Crystal, Symmetry, Theory, Result, experiment
RuW2N3, "R32, no. 155", r2SCAN, density 13.96 g/cm³; mean distance to the nearest neighbour 2.149 Å; lattice constant a 4.942 Å; lattice constant c 17.23 Å; mean distance from the Ru site to its 6 nearest neighbours 2.249 Å, -
Ti3Sn, "Cmcm, no. 63", r2SCAN, density 6.108 g/cm³; mean distance to the nearest neighbour 2.877 Å; lattice constant a 5.974 Å; lattice constant b 10.06 Å; lattice constant c 4.746 Å; mean distance from the Sn site to its 12 nearest neighbours 2.939 Å, "a = 5.87, b = 10.37, c = 4.76 Å (93 K, powder X-ray diffraction, on the paper's own axes); Ti3Sn (P63/mmc): density 6 g/cm³"
ordered Al0.5In0.5Pt, "Pmm2, no. 25", r2SCAN, density 11.98 g/cm³; mean distance to the nearest neighbour 2.586 Å; lattice constant a 2.861 Å; lattice constant b 3.864 Å; lattice constant c 6.670 Å; mean distance from the Al site to its 12 nearest neighbours 3.017 Å, -
Mg2BeHg3Se3Te3, Cm, HSE06, density 6.105 g/cm³; mean distance to the nearest neighbour 2.563 Å; lattice constant a 7.514 Å; lattice constant b 13.05 Å; lattice constant c 7.527 Å; β of the conventional cell 109.4 °, -
In4SnO8, "C2/m, no. 12", r2SCAN, density 6.268 g/cm³; mean distance to the nearest neighbour 2.052 Å; lattice constant b 3.337 Å; lattice constant c 10.35 Å; β of the conventional cell 125.0 °; mean distance from the In site to its first shell of neighbours 2.127 Å, -
L12 TiPt3, Pm-3m, r2SCAN, density 17.44 g/cm³; mean distance to the nearest neighbour 2.772 Å; lattice constant a 3.921 Å; mean distance from the Pt site to its 12 nearest neighbours 2.772 Å, "a = 3.898 Å (L1_2, 298 K)"
SrCaI3Br, C2/m, r2SCAN+D3(BJ), density 3.920 g/cm³; mean distance to the nearest neighbour 3.051 Å; lattice constant a 13.83 Å; lattice constant b 9.125 Å; lattice constant c 10.42 Å; β of the conventional cell 130.7 °, -
Cs3PS4, I-43m, PBEsol, density 3.357 g/cm³; mean distance to the nearest neighbour 2.550 Å; lattice constant a 8.203 Å; mean distance from the Cs site to its 4 nearest neighbours 3.363 Å, -